First-principles data

Crystal; Symmetry; System; Method; Remark; Result; experiment
InGaPAs; Cm; neutral antisite P on the As sublattice (PAs) (next to 1 Ga and 3 In), periodic cell with 36 atoms; HSEsol; -; "computed maximum bandgap in the neighbourhood of the Fermi energy 0.929 eV; computed energy separation between the highest filled and lowest empty states 0.929 eV"; -
(111)-oriented LaIn3 surface; Pm-3m; 5.5 Å thin film; PBE+D3(BJ); doubtful: it includes the strain energy of another functional's geometry; surface formation energy 0.9 J/m²; -
(0001)-oriented trigonal tellurium surface; -; 13.9 Å thin film; PBEsol+D3(BJ); -; E_vac − E_F 4.6 eV; Te (hexagonal, P3121): work function 4.95 eV
corundum-type In2O3; R-3c; (0001) surface, 9.7 Å film; SevenNet-0+D3(BJ) (machine-learned potential); -; surface formation energy 1.3 J/m²; -
GeMg2Se3; P-3m1; -; HSE06 hybrid DFT; -; computed electronic band gap 1.5 eV; -
AuAlV2O7; C2; W substituting for V, 1 in 6; DFT (PBEsol); -; "cell length a 7.111 Å; b lattice parameter 7.892 Å; c-axis lattice parameter 4.974 Å; average distance from the impurity site to the 4 nearest atoms 1.814 Å; change in cell volume per atom 1.230 %"; -
TiW; P21/m; neutral N interstitial, 32-atom cell; DFT (PBEsol); -; electronic density of states near the Fermi level (within about 0.4 eV) 1.085 states/eV per atom; -
CSi7; Amm2; neutral Si vacancy (VSi) (site 2 of 5), periodic cell with 32 atoms; r2SCAN meta-GGA; -; electronic density of states near the Fermi level (within about 0.4 eV) 0.161 states/eV per atom; -
LiNbO3; C2/m; -; SevenNet-0 (machine-learned potential); -; volume per atom 13 Å3/atom; LiNbO3 (R3c): volume 10.62 Å³/atom (293 K, diffraction)
(001)-oriented beta-stannous fluoride surface; -; 8.2 Å thin film; HSEsol; -; conduction band minimum below the vacuum level 1.9 eV; -
Ti4MoAl3; Cm; (100) biaxial strain ε_∥ = -3%, ordered-cell indexing; DFT (PBEsol); -; electronic density of states near the Fermi level (within about 0.4 eV) 0.926 states/eV per atom; -
ScInSb4Se8Br2; -; atomically thin sheet; DFT (PBEsol); -; "mean nearest-neighbor separation 2.664 Å; z_max − z_min of the atomic positions 5.575 Å; cell length a 3.932 Å; b lattice parameter 17.50 Å; average distance between In and its 6 nearest neighbours 2.766 Å; average distance between Sc and its 6 nearest neighbours 2.715 Å"; -